At the HSE06@PBE level, the (100) surface of ZrOSe [P4/nmm] (9.1 Å film) shows a VBM depth below vacuum of 5.67 eV.

At the r²SCAN level, orthorhombic TiNiSi [Pnma, no. 62] shows a density of states within about 0.4 eV of the Fermi energy of 0.464 states/eV per atom.

According to optB86b-vdW, TiNbN2 [I41/amd] has a density of states within about 0.4 eV of the Fermi energy of 0.462 states/eV per atom.

At the PW91 level, a (001) slab of ordered Ge0.5Si0.5O2 [P2_1/c, no. 14] (9.4 Å thick) shows a VBM depth below vacuum of 7.11 eV.

At the GGA-PBE level, a B-for-C substitution (site 3 of 6) in ZrNb3Si2C6 [P3m1, no. 156] (1 of 18 replaced) shows a ΔE_sub of 0.86 eV.

According to GW (G0W0 from PBE), ordered Ga0.5Al1.5O3 [R3, no. 146] has a calculated VBM–CBM gap of 7.36 eV. In the lab, Ga0.5Al1.5O3 (alloy, R-3c) shows a band gap of 7.88 eV (film, XPS energy-loss onset).

According to GGA-PBE, distrontium copper trioxide [Immm, no. 71] has a density of states within about 0.4 eV of the Fermi energy of 0.123 states/eV per atom.

According to GGA-PBEsol, a (100) slab of SrCaTi2O6 [I-42m, no. 121] (5.4 Å thick) has a calculated VBM–CBM gap of 3.24 eV.

According to HSE06@PBE, an atomically thin sheet of diantimony trisulfide [Pnma, no. 62] (layer number N = 1) has a conduction band minimum below the vacuum level of 3.96 eV.

According to PBE0@PBE, a (10-10) slab of wurtzite zinc telluride [P6_3mc, no. 186] (11.1 Å thick) has a calculated minimum direct energy gap of 3.269 eV. Measurements on ZnTe (P63mc) find a band gap of 2.3 eV (nanostructure, micro-photoluminescence of single nanowires at room temperature).

According to LDA, a neutral W vacancy in TiWAlC [P-3m1, no. 164] (32-site supercell) has a density of states within about 0.4 eV of the Fermi energy of 0.332 states/eV per atom.

At the GGA-PBE level, zinc-blende hafnium(IV) carbide shows a V/N of 16.1 Å^3/atom.

According to GGA-PBE, neutral H at an interstitial site in Pt3NiGeSi3 [Pm, no. 6] (32-site supercell) has a density of states within about 0.4 eV of the Fermi energy of 0.296 states/eV per atom.

According to GGA-PBEsol, a (110) slab of cupric telluride [Fm-3m, no. 225] (7.6 Å thick) has a mean NN distance of 2.609 Å, a distance between the top and bottom atomic planes of the slab of 5.718 Å and a minimum interatomic distance of 2.602 Å.

According to LDA, an atomically thin sheet of boron nitride [P-6m2, no. 187] (N = 2 layers) has a cleavage energy E_cl of 0.16 J/m^2.

According to r²SCAN, TiGeSi [F222, no. 22] has a V/N of 14.9 Å^3/atom.

At the GGA-PBEsol level, a (100) surface slab of ThNi (around 14 angstroms thick, outermost thorium swapped out for lanthanum) shows a mean NN distance of 2.696 Å, a vertical distance between the top and bottom atoms of 12.79 Å and a nearest-neighbour distance from a substitution site to the rest of the slab of 2.736 Å.

According to r²SCAN, a (0001) slab of Na3As-type trisodium antimonide (14.3 Å thick) has a calculated minimum direct energy gap of 1.031 eV. In experiments on Na3Sb (hexagonal, P63/mmc), the band gap is 1.1 eV (n-type photocathode).

According to SevenNet-0 (machine-learned potential), neutral antisite Hf on the Zr sublattice in ordered Hf0.75Zr0.25N [Cmmm, no. 65] (+0.75% biaxial strain in the (001) plane (cubic {110}), 32-atom supercell, referenced to the pure elements) has a ΔE_f of -0.14 eV.

At the GGA-PBEsol level, Ni2InSb [Pmn2_1, no. 31] shows a V/N of 16.0 Å^3/atom.

According to GGA-PBE, a C-for-N substitution (site 6 of 6) in ordered Ga0.5Al0.5N [Pm, no. 6] (1 of 12 replaced) has a calculated largest spacing between adjacent energy levels near the Fermi level of 1.373 eV and a calculated highest occupied to lowest unoccupied eigenvalue gap of 0.000 eV.

According to GGA-PBE, Zn substituting for Al (next to 3 As and 1 P) in GaAl2P2As [P3m1] (1 in 8) (remark: doubtful: it includes the strain energy of another functional's geometry) has a ΔE_sub of 1.22 eV.

At the CHGNet 0.3.0+D3(BJ) (machine-learned potential) level, the (100) surface of MgZnO2 [Pmn21] (5.0 Å film) shows an E_surf of 1.33 J/m^2.

At the LDA level, a (001) slab of rock-salt zirconium(III) nitride [Fm-3m, no. 225] (4.6 Å thick) (remark: doubtful: it includes the strain energy of another functional's geometry) shows an E_surf of 1.86 J/m^2.

According to mBJ, InGaAl2O6 [P1, no. 1] (remark: doubtful) has a hole effective mass (harmonic mean over directions) of 6.022 m_0.

At the GGA-PBE level, a (001) slab of Ir3Pt [Pmmn, no. 59] (10.9 Å thick) (remark: doubtful: it includes the strain energy of another functional's geometry) shows an E_surf of 2.79 J/m^2.

According to GGA-PBEsol, GaI3O9 [P6_3, no. 173] has a ΔE_f of -0.73 eV/atom.

According to GGA-PBEsol, a (010) slab of BiSbSTe2 [Cm, no. 8] (6.3 Å thick) has an E_surf of 0.44 J/m^2.

At the LDA level, a Bi-for-Sn substitution in ordered Sn0.5Ge0.5Sb [I-42d, no. 122] (doped with 25% bismuth) (remark: doubtful: the k-mesh, or the interpolation on it, may be too coarse) shows a density of states within about 0.4 eV of the Fermi energy of 0.484 states/eV per atom.

According to GGA-PBEsol, neutral H at an interstitial site in Mg3NiF8 [P2/m, no. 10] (24-site supercell) has a calculated largest spacing between adjacent energy levels near the Fermi level of 0.701 eV and a calculated highest occupied to lowest unoccupied eigenvalue gap of 0.150 eV.

At the GGA-PBEsol level, a Pd-for-Cu substitution in BaCu2As2 [I4/mmm, no. 139] (1 of 10 replaced) shows a density of states within about 0.4 eV of the Fermi energy of 0.438 states/eV per atom.

According to HSE06@PBE, a (010) slab of strontium difluoride [Pnma, no. 62] (3.8 Å thick) has a conduction band minimum below the vacuum level of 1.28 eV.